DFT results

2H delafossite AgAlO$_2$, As substitutional on Al, 5.56% As-doped by DFT-HSE06 → theoretical widest band gap in the vicinity of the Fermi level 1.792 eV, theoretical ε(lowest unoccupied) − ε(highest occupied) 1.792 eV [measured: undoped AgAlO2 (Pna21): band gap 2.95 eV (powder)]
Ca$_2$Cu$_3$Zn (P6$_3$/mmc, hexagonal), (10$\bar{1}$0) face, 4.6 Å thick film by DFT-r2SCAN → average nearest-neighbor distance 2.610 Å, slab thickness d between the centres of the outermost atoms 3.442 Å, minimum interatomic distance 2.342 Å
LiHg$_2$GaTe$_4$ (I$\bar{4}$2m, tetragonal) by PET-MAD-S 1.6 (machine-learned potential) → volume per atom 32.7 A^3/atom
Ti3GeC (Cmcm) by DFT-r2SCAN → DOS near E$_F$ (about ±0.2 eV) 0.594 states/eV per atom
CaCu$_2$Al (P6$_3$/mmc, hexagonal), neutral Cu vacancy, 32-atom supercell, referenced to the pure elements by SevenNet-l3i5 (machine-learned potential) → formation energy E$_f$ 0.69 eV
tetragonal SrHfO3 (I4/mcm) by DFT-HSE06 → formation energy -3.55 eV/atom [measured: SrHfO3 (monoclinic): formation enthalpy -1783.6 kJ/mol (298 K)]
Sc$_4$SiTe$_3$ (P2/c, monoclinic), neutral Si vacancy, 32-atom supercell, referenced to the pure elements by MS-B86bl (remark: doubtful: it includes the strain energy of another functional's geometry) → formation energy E$_f$ 2.99 eV
Ba$_2$Mg$_4$SbAsBi$_2$ (Cm, monoclinic) by DFT-r2SCAN → volume per atom 31.9 A^3/atom
UPdAu4 (F-43m) by BEEF-vdW → DOS near E$_F$ (about ±0.4 eV) 2.482 states/eV per atom
Zr$_4$Ru$_3$Rh (Amm2, orthorhombic) by DFT-PBEsol → DOS near E$_F$ (about ±0.4 eV) 0.578 states/eV per atom, maximum zone-centre phonon frequency ω$_{max}$ of the modelled cell 241.2 cm^-1
AgInS2 (Pna21), (100) surface, 14.0 Å film by r2SCAN+D4 → E$_{surf}$ 0.54 J/m^2
CrFeAs (P-62m), Ni substituting for Cr, 1 in 9 by optPBE-vdW (remark: not the ground state) → DOS near E$_F$ (about ±0.4 eV) 1.029 states/eV per atom, electron spin polarization in an energy window around E$_F$ 21.79 %, net spin magnetic moment per cell 17.37 Bohr magnetons, largest atomic spin magnetic moment 2.194 Bohr magnetons
SnCo$_3$Ge$_2$ (P6/mmm, hexagonal), Zn substitutional on Sn, sublattice concentration 1/6 by r2SCAN+SOC → DOS near E$_F$ (about ±0.4 eV) 0.632 states/eV per atom
NiSiP$_2$ (P3m1, trigonal) by DFT (LDA) (remark: doubtful: it includes the strain energy of another functional's geometry) → formation energy -0.27 eV/atom
Mg$_2$SiO$_4$ (Cmc2$_1$, orthorhombic), Au substitutional on Si, sublattice concentration 1/10 by DFT-r2SCAN (remark: doubtful: the cell isn't fully relaxed) → net spin magnetic moment per cell 1 Bohr magnetons, largest atomic spin magnetic moment 0.403 Bohr magnetons
scheelite-type ZrSiO$_4$ by DFT-r2SCAN → B$_0$ 247 GPa [measured: ZrSiO4 (zircon, tetragonal, I41/amd): bulk modulus 230 GPa (earlier measurement)]
tetragonal SiS$_2$ (I$\bar{4}$2d, tetragonal), Zn substitutional on Si, sublattice concentration 1/8 by DFT-r2SCAN → lattice parameter a 5.413 Å, c-axis length 9.079 Å, ⟨d$_{NN}$⟩ (dopant site, 4-fold coordination) 2.305 Å, volumetric strain based on volume per atom -0.860 %
TiMo$_3$Se$_7$Te (P1, triclinic) by r2SCAN+D3(BJ) → DOS near E$_F$ (about ±0.4 eV) 0.368 states/eV per atom
Au$_2$InSn, thin film exposing the (100) face, thickness ≈ 8 Å, indexed as {11-20} in the underlying hexagonal cell, Ag substituted for the outermost In by BEEF-vdW → theoretical E$_{gap}$ 0.00 eV
TiSn3S8 (P3m1), I substituting for S (site 7 of 8), 1 in 24 by DFT (LDA) (remark: doubtful) → net spin magnetic moment per cell 0.192 Bohr magnetons, largest atomic spin magnetic moment 0.013 Bohr magnetons
HfNb$_2$Mo (P4/mmm, tetragonal), (110) face, 4.6 Å thick film by DFT (LDA) (remark: doubtful: it includes the strain energy of another functional's geometry) → E$_{surf}$ 2.34 J/m^2
CeAgAs$_2$ (P4/nmm, tetragonal) by PBEsol+SOC → DOS near E$_F$ (about ±0.2 eV) 1.942 states/eV per atom, largest atomic spin magnetic moment 0.241 Bohr magnetons, highest atom-resolved orbital moment m$_L$ in absolute value 0.267 Bohr magnetons [measured: CeAgAs2 (orthorhombic HfCuSi2 derivative, Pbcm): ordered moment 1 μB (powder, for Ce, neutron diffraction)]
Mg$_4$Ag$_3$Ge (R$\bar{3}$m, rhombohedral), (11$\bar{2}$0) face, 4.7 Å thick film by DFT-PBEsol → E$_{surf}$ 0.84 J/m^2
Sc$_4$Ru$_3$Si (P4/mmm, tetragonal), neutral interstitial O atom, 32-atom supercell, referenced to the pure elements by MACE-MPA-0 (machine-learned potential) → formation energy E$_f$ -2.82 eV
ScIn$_2$N$_3$ (P3m1, trigonal), neutral In vacancy (site 2 of 2), 24-atom supercell, referenced to the pure elements by DFT-r2SCAN → formation energy E$_f$ 6.17 eV
CuGaBr$_4$ (I$\bar{4}$, tetragonal) by DFT-HSE06 → lattice parameter a 6.084 Å, c-axis length 10.56 Å
Fe3Pt (I4/mmm), (100) surface, 3.7 Å film by DFT-PBEsol → E$_{surf}$ 2.54 J/m^2
Rb$_2$KTaNb$_2$O$_9$ (P3m1, trigonal) by N12 → hole conductivity effective mass (directional harmonic mean) 1.786 m0, arithmetic mean of the Voigt and Reuss shear moduli 30.29 GPa, Hill Young's modulus E$_H$ 83.14 GPa, elastic tensor component C$_{11}$ 217.9 GPa, elastic tensor component C$_{12}$ 75.26 GPa, elastic tensor component C$_{13}$ 43.62 GPa
Ti$_6$PdIn (Pm$\bar{3}$, cubic), neutral In vacancy, supercell of 32 atoms by r2SCAN+SOC → DOS near E$_F$ (about ±0.4 eV) 1.263 states/eV per atom
C11b Cr$_2$Al (I4/mmm, tetragonal) by vdW-DF3-opt2 → DOS near E$_F$ (about ±0.4 eV) 0.785 states/eV per atom
Ta2Sn (I4/mmm), Pb substituting for Ta, 1 in 18 by DFT-r2SCAN → DOS near E$_F$ (about ±0.4 eV) 0.484 states/eV per atom
Sb₄SSeTe₄ (R3m, No. 160), oxygen substituting for sulfur, 1/4 substitution by HSE06+D3(BJ) → theoretical widest band gap in the vicinity of the Fermi level 0.280 eV, theoretical ε(lowest unoccupied) − ε(highest occupied) 0.280 eV